First-principles data

Task: estimate the HSE06+D3 result for BiHgF8 in P-1.
Answer: energy of formation -1.53 eV per atom

Task: estimate the r2SCAN result for hexagonal BaPtSb in P-6m2, hexagonal.
Answer: energy of formation -1.09 eV per atom

Task: estimate the r2SCAN result for monoclinic LaO6SbW in P21/c, monoclinic.
Answer: energy of formation -2.50 eV per atom

Q: What does r²SCAN+rVV10 give for Se4O7 in P21?
A: The energy of formation is -0.64 eV per atom.

Task: estimate the r²SCAN+U+rVV10 result for orthorhombic ferric arsenate (FeAsO4) in Pnma, orthorhombic.
Answer: energy of formation -1.51 eV per atom
When FeAsO4 (P21/c) is measured, the formation enthalpy is -899 kJ/mol (298.15 K, calorimetry).

Task: estimate the r2SCAN result for tetragonal CaCoGa5 in P4/mmm, tetragonal.
Answer: energy of formation -0.30 eV per atom

Q: What does r²SCAN+rVV10 give for orthorhombic Pb2S4Ti in Pbam, orthorhombic?
A: The energy of formation is -0.98 eV per atom.

Task: estimate the r2SCAN result for rhombohedral HfKN4Ti2 in R3m, rhombohedral.
Answer: energy of formation -1.55 eV per atom

Task: estimate the r²SCAN+rVV10 result for trigonal InTeTl in P-3m1, trigonal.
Answer: energy of formation -0.28 eV per atom

Q: What does r2SCAN give for Ba3Pd4 in Immm?
A: The energy of formation is -0.56 eV per atom.

Q: What does r2SCAN give for tetragonal Co4FeMn3Sb2 in I4/mmm, tetragonal?
A: The energy of formation is -0.18 eV per atom.

Task: estimate the r2SCAN result for rhombohedral Ga3O6Sc in R-3, rhombohedral.
Answer: energy of formation -2.48 eV per atom

Task: estimate the r2SCAN result for rhombohedral OP2Sr3 in R-3c, rhombohedral.
Answer: energy of formation -1.72 eV per atom

Task: estimate the r2SCAN result for monoclinic HfO2S2Zr in P21, monoclinic.
Answer: energy of formation -2.80 eV per atom

Task: estimate the r2SCAN result for trigonal CoHNi2 in P-3m1, trigonal.
Answer: energy of formation 0.04 eV per atom

Task: estimate the r²SCAN+rVV10 result for Cu2MgTiTe4 in P-42m.
Answer: energy of formation -0.46 eV per atom

Task: estimate the r²SCAN+U result for GdGaTiO5 in Pbam.
Answer: energy of formation -3.17 eV per atom

Q: What does r²SCAN+rVV10 give for orthorhombic AuK3 in Cmcm, orthorhombic?
A: The energy of formation is -0.12 eV per atom.

Q: What does r2SCAN give for hexagonal BaCu2Pd3 in P6/mmm, hexagonal?
A: The energy of formation is -0.38 eV per atom.

Task: estimate the r2SCAN result for ThAg2As2 in P-3m1.
Answer: energy of formation -0.71 eV per atom

Q: What does HSE06 give for tetragonal Ba2H2MgSe2 in I4/mmm, tetragonal?
A: The energy of formation is -1.35 eV per atom.

Task: estimate the r2SCAN result for FeTa2N3 in P63/mmc.
Answer: energy of formation -0.92 eV per atom

Q: What does r2SCAN give for tetragonal GaMnNb4Si2 in I4/mcm, tetragonal?
A: The energy of formation is -0.53 eV per atom.

Q: What does r2SCAN give for monoclinic GaMoNO5Sr2 in Cc, monoclinic?
A: The energy of formation is -2.25 eV per atom.